Computed values

## defect chalcopyrite Ga2ZnS4
PBE results
calculated band gap: 2.18 eV

## PtZrSi (Pnma), (001) in-plane biaxial strain of -3%
PBEsol results
largest Pt–ligand distance in the first coordination shell: 2.509 angstrom
perpendicular strain ε⊥ along the (001) normal: 2.321 %

## Hf3SiO8 (Immm), -0.75% biaxial strain in the (100) plane
PBEsol results
cell volume per atom: 11.1 Å³/atom

## NbScO4 (P-4m2)
HSEsol results
calculated band gap: 3.27 eV
experiment: NbScO4 (monoclinic wolframite-type, P2/c): band gap = 4.8 eV (powder, UV-vis diffuse reflectance)

## Ga2B3P5 (Imm2), uniaxial [001] strain of -1.2%
HSE06@PBE results
calculated lowest direct band-gap energy E_dir: 1.409 eV

## C, two-dimensional (2D) nanosheet, uniaxial strain of +3% parallel to the shortest primitive vector
PET-MAD-S 1.6 (machine-learned potential) results
lowest zone-center optical phonon frequency (negative if imaginary): 816.2 cm-1

## Ni2Pd3VSiGe2 (Pm), (001) in-plane biaxial strain of +2.4%
PBEsol results
total magnetic moment per atom: 0.14 μ_B/atom

## Cd5LiO3F5 (R3m), (0001) in-plane biaxial strain of +0.5%
SevenNet-l3i5+D3(BJ) (machine-learned potential) results
cell volume per atom: 15.4 Å³/atom

## rock-salt InAs (Fm-3m)
WC results
cell volume per atom: 22.7 Å³/atom
experiment: InAs (F-43m): volume = 27.79 Å³/atom (diffraction)

## MoWTa2C4 (Amm2), (010) in-plane biaxial strain of +3%
PET-OMat-S (machine-learned potential) results
E(ε) − E(0): 37.30 meV per atom
direction-averaged in-plane stress σip (positive for tension): 17.36 GPa

## MnPbNaF6 (P321)
r2SCAN results
total magnetic moment per atom: 0.45 μ_B/atom

## GaIn2PSb2 (I-4m2)
PBEsol results
bulk modulus B: 52 GPa

## berthierite (FeSb2S4)
r2SCAN results
a: 11.29 angstrom
b-axis lattice constant: 3.644 angstrom
cell parameter along the c axis: 13.85 angstrom
crystal density: 4.982 g/cm³
avg. NN distance rNN: 2.365 angstrom
shortest Fe nearest-neighbour distance: 2.252 angstrom
experiment: a = 11.401, b = 3.758, c = 14.148 Å (diffraction, on the paper's own axes), density = 4.64 g/cm³ (berthierite)

## Bi2Te3-type In2Te3, (0001) in-plane biaxial strain of -1.2%
PBE+D3(BJ) results
perpendicular strain ε⊥ along the (0001) normal: 1.236 %

## BeCd3S3Se (R3m)
PBEsol results
remark: without LO-TO splitting
highest Γ-point phonon frequency: 477 cm-1

## ordered Hf0.5Zr0.5O2 (I-4m2)
PBEsol results
calculated band gap: 3.96 eV